Calculated properties

Within GFN1-xTB (tight binding), Ag (I4/mmm) (remark: doubtful: it relaxed to a cell whose proportions differ from the given one's by over 8%) is found to have a total energy with respect to the face-centered cubic phase of 26.88 meV atom⁻¹. Within MACE-MPA-0 (machine-learned potential), Zn6Te5O (P31m) is found to have a lowest optical-branch frequency at the BZ center (negative for an imaginary mode) of 49.00 cm⁻¹. Within rigid-ion Morse (force field), high tridymite (SiO2) is found to have a volume of 17.0 A^3/atom. When it is measured, the volume is 15.23 Å³/atom (diffraction). Within DFT (PBE), Na2La2O3Se (Imm2) is found to have an electron effective mass of 0.44 m_e. ZrTaSi4 (F222) was studied in PET-OMat-S (machine-learned potential), where its lowest optical-branch frequency at the BZ center (negative for an imaginary mode) equals 147.7 cm⁻¹. Within DFT (PBEsol), B2 LiAu (+1.5% shear, axes [001] and [110]) is found to have a ⟨dNN⟩ of 2.654 angstrom, a minimum first-shell distance around Li of 2.654 angstrom and a d_max from Li to its first coordination shell of 2.692 angstrom. Within r2SCAN+D4, ordered In0.75Ga0.25Se (P3m1) is found to have a calculated lowest direct bandgap of 0.732 eV. Within DFT (PBEsol), MgGaTe2I (P2/m) is found to have a volume of 31.3 A^3/atom. Within PET-OMat-S+D3(BJ) (machine-learned potential), β-GaS (+0.8% isotropic strain within the (0001) plane) is found to have a volume of 21.8 A^3/atom. In the lab, unstrained GaS (P63/mmc) shows a volume of 21.57 Å³/atom (diffraction). Within r2SCAN+rVV10, ordered Hf0.5Ti0.5Ge (Cmmm) (ε_[010] = +3%, uniaxial) is found to have a density of states N(E) averaged over approximately EF ± 0.2 eV of 0.407 states/eV per atom. Within DFT (PBEsol), V2PbGe (Pmmm) is found to have a density of states N(E) averaged over approximately EF ± 0.2 eV of 0.903 states/eV per atom and an average vF of 3.356 10⁵ m/s. ZrSeN2S (I-4m2) was studied in DFT (PBE), where its density of states N(E) averaged over approximately EF ± 0.2 eV equals 0.634 states/eV per atom. InGaAl2Sb4 (Pm) was studied in PET-MAD-S 1.6 (machine-learned potential), where its polycrystalline shear modulus in the Voigt-Reuss-Hill approximation equals 25.69 GPa and its modulus of elasticity (Hill average) equals 65.38 GPa. rock-salt GaN (Fm-3m) was studied in SevenNet-l3i5 (machine-learned potential), where its polycrystalline shear modulus in the Voigt-Reuss-Hill approximation equals 100.7 GPa, its modulus of elasticity (Hill average) equals 260.3 GPa, its second-order elastic constant C11 equals 272.3 GPa, its second-order elastic constant C12 equals 177.8 GPa, its second-order elastic constant C44 equals 166.1 GPa and its polycrystalline Poisson's ratio ν (Hill average) equals 0.293. Experimentally, GaN (P63mc) has a shear modulus of 123 GPa (isotropic average of measured elastic constants) and a Young's modulus of 323 GPa (single crystal, 298 K). Experimentally, GaN (wurtzite, P63mc) has a Poisson's ratio of 0.23. Within DFT (PBEsol), Sc2Ga2As3N (I4/mmm) is found to have a density of states N(E) averaged over approximately EF ± 0.2 eV of 0.191 states/eV per atom, a polycrystalline shear modulus in the Voigt-Reuss-Hill approximation of 53.93 GPa, a modulus of elasticity (Hill average) of 136.6 GPa, a second-order elastic constant C11 of 211.3 GPa, a second-order elastic constant C12 of 52.90 GPa and a second-order elastic constant C13 of 39.48 GPa. Ca2ZrTiO6 (Pmm2) was studied in DFT (PBEsol) (remark: doubtful), where its harmonic mean of the directional hole effective masses equals 1.633 m_e. Within DFT (PBEsol), L12 TiAl3 (Pm-3m) is found to have a lowest optical-branch frequency at the BZ center (negative for an imaginary mode) of 262.2 cm⁻¹. wurtzite BN (ε_[0001] = +2%, uniaxial) was studied in GW (G0W0 from LDA), where its calculated lowest direct bandgap equals 9.933 eV. As measured, BN (hexagonal (h-BN), P63/mmc) has a smallest direct gap of 6.4 eV (film, 300 K, photocurrent spectroscopy). NaYF4 (R-3m) (+1.5% uniaxial strain along [0001], other dimensions held) was studied in PET-MAD-S 1.6 (machine-learned potential), where its energy relative to the unstrained structure equals 0.664 meV atom⁻¹ and its uniaxial stress (tension positive) equals 1.028 GPa. Within DFT (PBEsol), PtNi3Si4 (Pm) ((001)-plane biaxial strain: -1.5%, cell clamped out of plane) is found to have a density of states N(E) averaged over approximately EF ± 0.2 eV of 0.266 states/eV per atom, an energy relative to the unstrained structure of 8.679 meV atom⁻¹ and an average in-plane stress (tensile positive) of -7.132 GPa. Within WC, PbCdS2 (P3m1) is found to have an electron effective mass of 0.39 m_e. Within r2SCAN meta-GGA, WO3 (P-421m) is found to have a volume of 14.0 A^3/atom. Experiment gives WO3 (P21/c) a volume of 13.22 Å³/atom (diffraction). Within DFT (PBEsol), ordered IrSi0.25Ge0.75 (R3) (remark: without LO-TO splitting) is found to have a maximum zone-center phonon frequency (no LO-TO splitting) of 300 cm⁻¹. Li2LuCl5 (I4/m) was studied in SevenNet-l3i5 (machine-learned potential), where its second-order elastic constant C44 equals 4.52 GPa, its polycrystalline Poisson's ratio ν (Hill average) equals 0.287, its polycrystalline P-wave velocity equals 3.234 km/s, its polycrystalline shear wave velocity equals 1.768 km/s and its Debye temperature ΘD from the average sound velocity equals 202.8 K.